Compound  Space group  lab value  Functional  Remark  Highest phonon wavenumber at q = 0 (without LO–TO splitting) [cm⁻¹]
SiO₂  Imma  SiO2 (rutile (stishovite), P42/mnm): highest zone-centre phonon 967 cm⁻¹ (Raman scattering)  DFT-r2SCAN  has imaginary modes; without LO-TO splitting  1278